Compound	Symmetry	Case	Theory	Remark	Result	experiment
Cs3 O4 Rh1	I4/mmm	-	DFT-r2SCAN	-	a-axis lattice constant 6.831 Å; unit-cell parameter c 7.770 Å; mass per unit volume 5.181 g/cm^3; average nearest-neighbor distance 2.320 Å	-
C2 N2 Se1	Cmce	under an applied pressure of 2 GPa	r2SCAN+D3(BJ)	-	a-axis lattice constant 8.847 Å; lattice parameter b 6.913 Å; unit-cell parameter c 11.65 Å; mass per unit volume 2.442 g/cm^3; average nearest-neighbor distance 1.293 Å; minimum first-shell coordination distance d$_{min}$ of Se 1.851 Å	-
C7H5Br2NO2	P-1	-1% uniaxial strain along [001]	r2SCAN+D3(BJ)	-	a-axis lattice constant 4.330 Å; lattice parameter b 8.682 Å; unit-cell parameter c 11.58 Å; mass per unit volume 2.398 g/cm^3; average nearest-neighbor distance 1.238 Å; minimum first-shell coordination distance d$_{min}$ of H 0.978 Å	C7H5Br2NO2 (P-1): a = 4.259, b = 8.674, c = 12.083 Å (single crystal, 293 K, single-crystal X-ray diffraction, on the paper's own axes)
As2 Au1 Ba2 Cu1	P$\bar{6}$m2	under an applied pressure of 6 GPa	DFT-r2SCAN	-	a-axis lattice constant 4.377 Å; unit-cell parameter c 8.765 Å; mass per unit volume 7.822 g/cm^3; average nearest-neighbor distance 2.793 Å; minimum first-shell coordination distance d$_{min}$ of Ba 3.325 Å; distance from barium to the furthest atom in its first coordination sphere 3.365 Å	-
Co8 Cu1 Hf3	R3m	-	DFT-r2SCAN	-	a-axis lattice constant 4.807 Å; unit-cell parameter c 23.49 Å; mass per unit volume 11.34 g/cm^3; average nearest-neighbor distance 2.504 Å	-
Ta4Pd	I4/m	-	DFT-r2SCAN	-	a-axis lattice constant 7.176 Å; unit-cell parameter c 3.383 Å; mass per unit volume 15.82 g/cm^3; average nearest-neighbor distance 2.815 Å	-
Sb4 Si1 Te7	P$\bar{3}$m1	(0001) biaxial strain, ε = +1.2%	r2SCAN+rVV10	-	a-axis lattice constant 4.302 Å; unit-cell parameter c 23.77 Å; mass per unit volume 6.137 g/cm^3; average nearest-neighbor distance 3.007 Å; minimum first-shell coordination distance d$_{min}$ of Te 2.945 Å; distance from tellurium to the furthest atom in its first coordination sphere 3.191 Å	-
As1 Cd1 Sb1 Sn1	Cc	under uniaxial strain of -2% in the [001] direction	DFT-r2SCAN	-	a-axis lattice constant 9.007 Å; lattice parameter b 9.071 Å; unit-cell parameter c 7.488 Å; mass per unit volume 5.678 g/cm^3; average nearest-neighbor distance 2.679 Å; minimum first-shell coordination distance d$_{min}$ of As 2.625 Å	-
Co2 Hf1 Sn1	P4$_2$/mmc	AFM, alternating (100) planes	DFT-PBEsol	-	a-axis lattice constant 6.208 Å; unit-cell parameter c 6.121 Å; mass per unit volume 11.69 g/cm^3; average nearest-neighbor distance 2.659 Å	Co2 Hf1 Sn1 (AlCu2Mn type, Fm-3m): density 11.56 g/cm³ (X-ray density)
Co5 Ir1 Ni1	Cmmm	(100) biaxial strain, ε = +3%	DFT-PBEsol	-	a-axis lattice constant 3.428 Å; lattice parameter b 25.23 Å; unit-cell parameter c 3.635 Å; mass per unit volume 11.53 g/cm^3; average nearest-neighbor distance 2.458 Å; minimum first-shell coordination distance d$_{min}$ of Co 2.427 Å	-
HfPd4Al3	R-3m	-2% biaxial strain in the (0001) plane	DFT-r2SCAN	-	a-axis lattice constant 4.325 Å; unit-cell parameter c 22.32 Å; mass per unit volume 9.441 g/cm^3; average nearest-neighbor distance 2.614 Å; minimum first-shell coordination distance d$_{min}$ of Hf 2.755 Å; distance from hafnium to the furthest atom in its first coordination sphere 2.842 Å	-
stannite Cu$_2$HgGeS$_4$	-	-	DFT-HSE06	-	a-axis lattice constant 5.519 Å; unit-cell parameter c 10.60 Å; mass per unit volume 5.437 g/cm^3; average nearest-neighbor distance 2.303 Å; minimum first-shell coordination distance d$_{min}$ of Cu 2.329 Å; distance from copper to the furthest atom in its first coordination sphere 2.329 Å	a = 5.49 Å, density 5.5339 g/cm³ (low-temperature tetragonal, calculated from X-ray cell)
Ru3CoAl4	I4/mmm	+1.5% biaxial strain in the (110) plane	DFT-r2SCAN	-	a-axis lattice constant 4.171 Å; unit-cell parameter c 12.01 Å; mass per unit volume 7.475 g/cm^3; average nearest-neighbor distance 2.560 Å; minimum first-shell coordination distance d$_{min}$ of Al 2.552 Å; distance from aluminum to the furthest atom in its first coordination sphere 3.062 Å	-
Cd1 Co2 In2 Mg1 Ni2	P$\bar{4}$m2	under an applied pressure of 4 GPa	DFT-PBEsol	-	a-axis lattice constant 4.265 Å; unit-cell parameter c 6.103 Å; mass per unit volume 8.998 g/cm^3; average nearest-neighbor distance 2.614 Å; minimum first-shell coordination distance d$_{min}$ of Ni 2.606 Å; distance from nickel to the furthest atom in its first coordination sphere 2.638 Å	-
TaMnSe5	P21/m	-0.75% uniaxial strain along [010]	rVV10	not the ground state	a-axis lattice constant 9.283 Å; lattice parameter b 3.549 Å; unit-cell parameter c 10.56 Å; mass per unit volume 6.674 g/cm^3; average nearest-neighbor distance 2.545 Å; minimum first-shell coordination distance d$_{min}$ of Se 2.492 Å	-
Al4 Ni1	I4/m	(001) biaxial strain, ε = +1.2%	DFT-r2SCAN	-	a-axis lattice constant 6.173 Å; unit-cell parameter c 3.788 Å; mass per unit volume 3.833 g/cm^3; average nearest-neighbor distance 2.677 Å; minimum first-shell coordination distance d$_{min}$ of Al 2.671 Å; distance from aluminum to the furthest atom in its first coordination sphere 2.845 Å	-
Al3 Co2 Fe2 Si1	P4/mmm	-	DFT-PBEsol	-	a-axis lattice constant 2.815 Å; unit-cell parameter c 11.23 Å; mass per unit volume 6.318 g/cm^3; average nearest-neighbor distance 2.404 Å; minimum first-shell coordination distance d$_{min}$ of Fe 2.420 Å; distance from iron to the furthest atom in its first coordination sphere 2.453 Å	-
Hf3FeIr2	P4/mmm	-1.2% biaxial strain in the (001) plane	DFT-r2SCAN	-	a-axis lattice constant 3.186 Å; unit-cell parameter c 9.821 Å; mass per unit volume 16.26 g/cm^3; average nearest-neighbor distance 2.759 Å; minimum first-shell coordination distance d$_{min}$ of Hf 2.733 Å; distance from hafnium to the furthest atom in its first coordination sphere 3.363 Å	-
WMoSe4	Cmm2	-	r2SCAN+rVV10	-	a-axis lattice constant 3.316 Å; lattice parameter b 13.34 Å; unit-cell parameter c 5.720 Å; mass per unit volume 7.821 g/cm^3; average nearest-neighbor distance 2.530 Å	-
C1 N1 Nb1 V1	C2/m	-	DFT-r2SCAN	-	a-axis lattice constant 10.17 Å; lattice parameter b 3.050 Å; unit-cell parameter c 5.283 Å; mass per unit volume 7.002 g/cm^3; average nearest-neighbor distance 2.070 Å; conventional unit-cell parameter β 100.4 °	-
Ni1 Pd1 Zn10	Imm2	under uniaxial strain of +2.25% in the [010] direction	DFT-r2SCAN	-	a-axis lattice constant 8.086 Å; lattice parameter b 8.709 Å; unit-cell parameter c 4.632 Å; mass per unit volume 8.338 g/cm^3; average nearest-neighbor distance 2.628 Å; minimum first-shell coordination distance d$_{min}$ of Zn 2.620 Å	-
Mo3 Se6 Ta1 Te2	Cm	under uniaxial strain of +2% in the [100] direction	r2SCAN+D3(BJ)	-	a-axis lattice constant 27.65 Å; lattice parameter b 3.392 Å; unit-cell parameter c 5.880 Å; mass per unit volume 7.392 g/cm^3; average nearest-neighbor distance 2.572 Å; minimum first-shell coordination distance d$_{min}$ of Mo 2.531 Å	-
Ag1 C2 N3	Pnma	-	DFT-r2SCAN	-	a-axis lattice constant 16.09 Å; lattice parameter b 3.502 Å; unit-cell parameter c 6.200 Å; mass per unit volume 3.307 g/cm^3; average nearest-neighbor distance 1.339 Å; minimum first-shell coordination distance d$_{min}$ of Ag 2.068 Å	a = 16.133, b = 3.612, c = 5.983 Å (diffraction, on the paper's own axes)
Li3NbS2Se2	Cmm2	-1.6% biaxial strain in the (100) plane	DFT-HSE06	-	a-axis lattice constant 8.597 Å; lattice parameter b 8.847 Å; unit-cell parameter c 6.081 Å; mass per unit volume 2.411 g/cm^3; average nearest-neighbor distance 2.383 Å; minimum first-shell coordination distance d$_{min}$ of Nb 2.258 Å	-